At the MACE-MPA-0 (machine-learned potential) level, orthorhombic LuTaN2O in Pmc2_1 shows a volume of 12.8 A^3/atom.
According to DFT-r2SCAN, monoclinic Sr2GeS4 in P2_1/m has an E_f of -1.66 eV per atom.
At the DFT-PBEsol level, Ba4CaSe5 in R-3m shows a volume of 33.0 A^3/atom.
According to DFT-HSE06, tetragonal ZrAuZn2 in P4/mmm has a calculated E_g of 0.00 eV.
According to DFT-HSE06, orthorhombic Ir2Pt in Immm (on the lattice of Ir2Ni) has a calculated E_g of 0.00 eV.
At the BEEF-vdW level, monoclinic Ti3TaAl4 in C2 shows a volume of 16.4 A^3/atom.
At the PBEsol+D3 level, orthorhombic LiSb3O4F2 in Amm2 shows a directionally averaged hole effective mass (harmonic mean) of 1.309 m0.
According to DFT-r2SCAN, orthorhombic CsLiTe in Pnma has a m_e* of 0.32 m0.
At the DFT-PBEsol level, tetragonal InGa2P2As in I-4m2 (+3.6% biaxial strain in the (001) plane) shows a strain energy of 18.10 meV atom⁻¹ and a mean in-plane normal stress in the tension-positive convention of 3.538 GPa.
According to PET-OMAD-S (machine-learned potential), trigonal ordered Ge0.25Si0.75 in P-3m1 (remark: without LO-TO splitting) has an ω_max(Γ) of 485 cm⁻¹. When Ge0.25Si0.75 (diamond-type random alloy, Fd-3m) is measured, the highest zone-centre phonon is 502 cm⁻¹ (film, 300 K, Raman scattering).
At the PET-OMAD-S (machine-learned potential) level, Zn4Hf4BiSb3 in I4mm shows an E_f of -0.29 eV per atom.
According to DFT-HSE06, orthorhombic Ag2CdTiS2Te2 in Fmm2 has an E_f of -0.59 eV per atom.
At the DFT (LDA) level, trigonal SrLaAu2P2 in P-3m1 (-3.6% uniaxial strain along [11-20]) shows an electronic density of states near the Fermi level (within about 0.2 eV) of 0.369 states/eV per atom.
At the HSE06+D3(BJ) level, 4H-SnS2 (+1.12% shear strain between [1-100] and [0001]) shows a calculated E_g of 2.17 eV. As measured, unstrained SnS2 (4-layer polytype, P63mc) has a band gap of 2.22 eV (optical absorption).
At the DFT-HSE06 level, La2AgZn3 in Cm shows a volume of 23.4 A^3/atom.
According to optB88-vdW, Ag4TiTe4 in I-42m has a directionally averaged hole effective mass (harmonic mean) of 0.769 m0.
According to DFT (LDA), VRu2Si in Fm-3m (at 10 GPa) (remark: not the ground state) has a volume of 12.1 A^3/atom.
According to PBEsol+DMFT, orthorhombic Y2Ni2In in Immm has a largest screened d-shell local moment in the paramagnetic phase of 0.071 Bohr magnetons, a maximum short-time (τ = 0) d-shell moment of 1.006 Bohr magnetons and a quasiparticle mass renormalization of 1.207.
At the DFT (LDA) level, BaTaNbO6 in Cm (-0.75% uniaxial strain along [001]) shows a volume of 14.9 A^3/atom.
According to DFT-r2SCAN, Y4SeS5 in P-1 has an average ε_∞ of 5.696 and a static refractive index n(0) averaged over directions of 2.387.
According to DFT-PBEsol, PdAg in Pm-3m has a mean Fermi speed of 3.824 10⁵ m/s, a Voigt–Reuss–Hill shear modulus of 30.90 GPa, a VRH Young's modulus of 86.85 GPa, a C11 of 154.3 GPa, a C12 of 152.2 GPa and a C44 of 97.89 GPa.
According to DFT-r2SCAN, tetragonal HfGeAs in P4/nmm has a room-temperature resistivity of 20.4 μΩ-cm.
At the LDA+U level, tetragonal Cu3PSe4 in I-42m shows a directionally averaged hole effective mass (harmonic mean) of 0.212 m0, a Voigt–Reuss–Hill shear modulus of 30.14 GPa, a VRH Young's modulus of 80.14 GPa, a C11 of 104.8 GPa and a C12 of 63.35 GPa.
At the DFT (LDA) level, tetragonal TaVNi2Al2 in P-4m2 shows a frequency of the lowest Γ-point optical mode (negative values denote imaginary frequencies) of 139.1 cm⁻¹.
According to r²SCAN+rVV10, rhombohedral Lu2YBiO6 in R3 (on the lattice of Lu2BiSbO6) has a calculated E_g (direct) of 3.558 eV.
At the HISS+SOC level, triclinic LiAgMgSiSe3Te in P1 shows a m_e* of 0.24 m0.
At the PET-MAD-S 1.6 (machine-learned potential) level, rhombohedral Pb4SnS4Se in R-3m (+2% biaxial strain in the (0001) plane) shows a frequency of the lowest Γ-point optical mode (negative values denote imaginary frequencies) of -44.81 cm⁻¹.
According to r²SCAN+SOC, trigonal La3LuS6 in P3m1 has a m_e* of 0.81 m0.
According to r²SCAN+D3(BJ)-ATM, trigonal HgB2C8N8 in P-3m1 has a volume of 16.5 A^3/atom.
At the DFT (LDA) level, hexagonal ZrCuSn in P6_3mc (+1% biaxial strain in the (0001) plane) shows an electronic density of states near the Fermi level (within about 0.2 eV) of 0.378 states/eV per atom.
At the PET-OMat-S (machine-learned potential) level, In4AsP3 in Pm-3m (+2% uniaxial strain along [110]) shows a volume of 22.0 A^3/atom.
At the DFT-r2SCAN level, hexagonal BaCdSn in P6_3/mmc shows an E_f of -0.67 eV per atom.